Calculated properties

Ga2NbZr3C2 in No. 187 | DFT-r2SCAN | V/N 16.3 Å³ per atom
SrCdGeSe4 in Ama2 | DFT-r2SCAN | V/N 28.4 Å³ per atom
bcc Hf | CHGNet 0.3.0 (machine-learned potential) | V/N 22.0 Å³ per atom; vs lab value: Hf (P63/mmc): volume 22.38 Å³/atom (diffraction)
GaCo3Mn5Nb3 in No. 156 | PET-OMat-S (machine-learned potential) | V/N 12.8 Å³ per atom